Calculated properties

## W7Ge (space group P4/nmm)
r²SCAN results
shear modulus: 162 GPa
E: 409 GPa

## orthorhombic Zr₅Si₄ (space group Pnma, no. 62)
r²SCAN results
shear modulus: 85 GPa
E: 212 GPa

## rhombohedral BAs (space group R-3m, no. 166)
r²SCAN+rVV10 results
shear modulus: 126 GPa
E: 290 GPa
measured: BAs (cubic, F-43m): Young's modulus = 388 GPa (single crystal); BAs (zinc blende, F-43m): shear modulus = 128 GPa (single crystal, from measured elastic constants)

## B20 CoSi
r²SCAN+rVV10 results
shear modulus: 135 GPa
E: 344 GPa

## hexagonal YGaO₃ (space group P6₃cm, no. 185)
r²SCAN+rVV10 results
shear modulus: 80 GPa
E: 210 GPa

## trigonal LaZnAsTe (space group P3m1, no. 156)
r²SCAN+rVV10 results
shear modulus: 27 GPa
E: 69 GPa

## tetragonal CsPd₄Zn₂As₂ (space group P4/mmm, no. 123)
r²SCAN+rVV10 results
shear modulus: 30 GPa
E: 78 GPa

## rhombohedral GaNb₇O₁₂ (space group R3, no. 146)
r²SCAN results
shear modulus: 70 GPa
E: 184 GPa

## orthorhombic Fe₂Cu₂Si (space group Cmcm, no. 63)
r²SCAN results
shear modulus: 70 GPa
E: 186 GPa

## double perovskite Sr₂CaWO₆ (space group P2₁/c, no. 14)
r²SCAN+rVV10 results
shear modulus: 66 GPa
E: 170 GPa

## monoclinic Sr₅Pt₂CuAgSb₄Cl₂ (space group P2/m, no. 10)
r²SCAN+rVV10 results
shear modulus: 27 GPa
E: 69 GPa

## tetragonal SrPbBi₂ (space group P4/mmm, no. 123)
r²SCAN+rVV10 results
shear modulus: 11 GPa
E: 31 GPa